Simulation summary

rhombohedral TiGaCr3Se8 in R3m, moments aligned ↑↑↓ | AM05 | total magnetic moment per atom 0.23 μB/atom
Mg2CdZn4O7 in R3m | DFT-r2SCAN | harmonic mean of the directional hole effective masses 0.764 mₑ
tetragonal RuCaO4 in I41/amd, (001) biaxial strain, ε = -3% | DFT-r2SCAN | electron band mass 4.34 mₑ
Co6HfTaTiSi6 in Fmm2 | TM | electronic density of states near the Fermi level (within about 0.4 eV) 0.526 states/eV per atom
Cs4CdAs2 in R-3m | PET-OMAD-S+D3(BJ) (machine-learned potential) | formation energy from the elements -0.41 eV atom⁻¹
Pd6Si in P4/mmm, at 2 GPa | DFT-HSE06 | electronic density of states near the Fermi level (within about 0.2 eV) 0.312 states/eV per atom
monoclinic Bi5Sn2Ba4 in P2/m | DFT-r2SCAN | cell volume per atom 38.3 Å3/atom
rhombohedral ZnAl5Ag9 in R3 | PET-OMAD-S (machine-learned potential) | lowest zone-center optical phonon frequency (negative if imaginary) -33.80 cm-1
CoFe5 in Amm2, +2.4% uniaxial strain along [100] | DFT-PBEsol (remark: doubtful) | cell volume per atom 10.1 Å3/atom
tetragonal AlNaSi in P4/nmm, (001) biaxial strain, ε = +2% | DFT-r2SCAN (remark: without LO-TO splitting) | highest Γ-point phonon frequency 397 cm-1
rhombohedral CrMo2Zr2C5 in R3m, [0001] axis strained uniaxially by -2% | DFT-HSE06 (remark: doubtful: the average over energy may be far from the value at the Fermi level itself, and can even change the other way) | electronic density of states near the Fermi level (within about 0.2 eV) 0.168 states/eV per atom
monoclinic Cr3Fe2O12 in P21/c | DFT-HSE06 (remark: not the ground state) | max. atomic spin moment ms 4.161 μB
CaZn7O12 in Im-3, on the lattice of CaMn7O12 | DFT-HSE06 | calculated energy gap 0.00 eV
In2AlN2As in P3m1 | DFT-HSE06 (remark: doubtful: it includes the strain energy of another functional's geometry) | formation energy from the elements -0.18 eV atom⁻¹
Gd2S2Te in P-3m1 | DFT-r2SCAN | formation energy from the elements -2.13 eV atom⁻¹
MgZn3Hg2Te6 in C2, +1.6% biaxial strain in the (001) plane, other dimensions held | DFT-HSE06 | mean nearest-neighbour (NN) spacing 2.736 angstrom | shortest Hg nearest-neighbour distance 2.852 angstrom | d_max from Hg to its first coordination shell 2.862 angstrom
Cs2CdZnF6 in Fm-3m | MN12-SX | calculated energy gap 5.71 eV
tetragonal CdNi6Ta in P4/mmm, (001) biaxial strain, ε = -1% | DFT-r2SCAN | cell volume per atom 12.2 Å3/atom
cubic PtMgLiAs in F-43m | DFT-HSE06 | cell volume per atom 15.1 Å3/atom
MoNi5 in P-62m, at 20 GPa | OFR2 | calculated energy gap 0.00 eV
Al2OTe2 in Imm2 | DFT-PBEsol | calculated energy gap 2.21 eV
Ga4PAsSb2 in Amm2 | TM (remark: doubtful: the cell isn't fully relaxed) | median optical transition energy E_med 3.509 eV
hexagonal AlFe3U2 in P63/mmc | SevenNet-0 (machine-learned potential) (remark: doubtful: it relaxed to a cell whose proportions differ from the given one's by over 8%; without LO-TO splitting) | highest Γ-point phonon frequency 338 cm-1
orthorhombic Cr2VB4 in Immm | MACE-MPA-0 (machine-learned potential) | lowest zone-center optical phonon frequency (negative if imaginary) 217.9 cm-1
trigonal Pb2BaTe3 in P-3m1 | PET-OMAD-S (machine-learned potential) | shear modulus (VRH average) 19.51 GPa | Young's modulus E in the Hill approximation 49.76 GPa | single-crystal elastic constant C11 61.39 GPa | single-crystal elastic constant C12 19.08 GPa | single-crystal elastic constant C13 29.98 GPa | single-crystal elastic constant C33 51.54 GPa
Sr2CoZnO2S2 in P3m1 | DFT-HSE06 | max. atomic spin moment ms 2.589 μB | median optical transition energy E_med 8.329 eV
cubic SnRu2Zr in Fm-3m | r2SCAN+SOC | electronic density of states near the Fermi level (within about 0.2 eV) 0.094 states/eV per atom
monoclinic SnZnCu2S2Se2 in C2 | GAM | cell volume per atom 23.3 Å3/atom
monoclinic FeAsO4 (ferric arsenate) in C2, fixed FePO4 cell | mBEEF | max. atomic spin moment ms 4.071 μB [experiment: unstrained FeAsO4 (P21/c): ordered moment = 4.01 μB (for Fe, 4.2 K, time-of-flight neutron powder diffraction)]
rhombohedral VZrHfSe6 in R3 | SCAN+rVV10 (remark: doubtful: it includes the strain energy of another functional's geometry) | formation energy from the elements -1.21 eV atom⁻¹
GeC in P63/mmc | rev-vdW-DF2 | lowest zone-center optical phonon frequency (negative if imaginary) -25.07 cm-1
ε-Ti2N in P42/mnm, +1.2% biaxial strain in the (100) plane | rVV10 | electronic density of states near the Fermi level (within about 0.2 eV) 0.511 states/eV per atom | energy relative to the unstrained structure 3.528 meV per atom | average in-plane normal stress (+ tensile, − compressive) 3.752 GPa